DFT results

We ran HISS on MnFeNi4Ga2 (P4/mmm) (+3% uniaxial strain along [001]) (remark: doubtful: it relaxed to a cell whose proportions differ from the given one's by over 8%) and found that its magnetization M is 1.17 μ_B/atom.
We ran r²SCAN on Nd₃FeSn (Pm3̄m) (remark: doubtful) and found that its magnetization M is 1.97 μ_B/atom.
We ran PBEsol+SOC on Mg₂MnCdSeTe₃ (Pm) (remark: not the ground state) and found that its magnetization M is 0.62 μ_B/atom.
When VBr3 (C2/m) is calculated with r2SCAN+D3(BJ), the magnetization M is 0.50 μ_B/atom.
We ran optPBE-vdW on Hf2Mn3Fe (R-3m) and found that its magnetization M is 0.53 μ_B/atom.
When ordered CoRuGe₀.₅Si₀.₅ (P4mm) is calculated with TM, the magnetization M is 0.52 μ_B/atom.
We ran PBEsol+SOC on Fe₂PdPtTe₈ (C2/m) and found that its magnetization M is 0.13 μ_B/atom.
We ran LDA on FePdS₂ (P6̄m2) and found that its magnetization M is 0.00 μ_B/atom.
When Li₄MnVAs₃O₁₂ (P1) is calculated with SOGGA, the magnetization M is 0.33 μ_B/atom.
When Fe₅Pt₂PdNi₂ (P4/mmm) ((100)-plane biaxial strain: +1.2%) is calculated with GGA-PBEsol, the magnetization M is 1.61 μ_B/atom.
When PuGa₂ (P6/mmm) is calculated with rMS-RPBEl, the magnetization M is 1.91 μ_B/atom.
When Y₂CoNi₄Si₃ (P4̄m2) (under 4 GPa pressure) is calculated with GGA-PBEsol, the magnetization M is 0.20 μ_B/atom.
We ran GGA-PBEsol on Au₂Co₂TeO₆ (C2/m) (at the lattice parameters of Ag₂Co₂TeO₆) and found that its magnetization M is 0.53 μ_B/atom.
We ran HISS on FeCo₃Ag (Cmcm) (at the lattice parameters of FePd₃Ag) and found that its magnetization M is 1.86 μ_B/atom.
When MnCoPtAl (F4̄3m) ((110)-plane biaxial strain: -1%) is calculated with GGA-PBEsol, the magnetization M is 1.25 μ_B/atom.
When RhMn₃Ag₂ (Pm) is calculated with optB88-vdW, the magnetization M is 0.57 μ_B/atom.
When Co₇NiGe₄ (C2/m) is calculated with r²SCAN, the magnetization M is 0.57 μ_B/atom.
We ran v2-sregTM on VMnIrRh (Pmmm) (+3% biaxial strain in the (001) plane) (remark: doubtful) and found that its magnetization M is 0.40 μ_B/atom.
We ran vdW-DF2 on RuCo₂Pt₄Ni (P2/m) and found that its magnetization M is 0.67 μ_B/atom.
We ran r²SCAN on Ca2NiAsO6 (I4/m) and found that its magnetization M is 0.11 μ_B/atom.
We ran AM05 on TaRuCoGa (P4̄3m) and found that its magnetization M is 0.13 μ_B/atom.
We ran r2SCAN+rVV10 on CrAs₂Se₆ (R3) ((0001)-plane biaxial strain: +1.6%) and found that its magnetization M is 0.22 μ_B/atom.
We ran GGA-PBEsol on FeNbF6 (Fm-3m) (at 1.5 GPa) and found that its magnetization M is 0.38 μ_B/atom.
When rhodochrosite (MnCO₃) (R3̄c) (under uniaxial strain of +2% in the [0001] direction) is calculated with HSE, the magnetization M is 0.00 μ_B/atom.
When TaMnCu₆ (P4/mmm) is calculated with GGA-PBEsol, the magnetization M is 0.47 μ_B/atom.
We ran rev-vdW-DF2 on VMo₂TaSe₈ (P3m1) (at the lattice parameters of VMo₂TaS₈) and found that its magnetization M is 0.06 μ_B/atom.
We ran r²SCAN on VCd₃ (Pm3̄m) (at the lattice parameters of NbCd₃) and found that its magnetization M is 0.75 μ_B/atom.
Experiment gives unstrained MnCoGe (orthorhombic TiNiSi-type, Pnma) a saturation moment per atom of 1.287 μB (literature measurement). We ran SOGGA on MnCoGe (Pnma) ([100], [001] shear strain component = +3.38%) and found that its magnetization M is 1.20 μ_B/atom.
When Pt₃Co₂ (Cmmm) is calculated with HSE, the magnetization M is 1.12 μ_B/atom.
We ran HSE12s on HfTiVS6 (P3m1) and found that its magnetization M is 0.11 μ_B/atom.
When FeCo8 (I4/mmm) (+1.6% uniaxial strain along [100]) is calculated with rMS-RPBEl, the magnetization M is 1.85 μ_B/atom.
When Ag₂FeCuP₂O₈ (P4̄) (at the lattice parameters of Ag₂FeCuAs₂O₈) is calculated with GGA-PBEsol, the magnetization M is 0.36 μ_B/atom.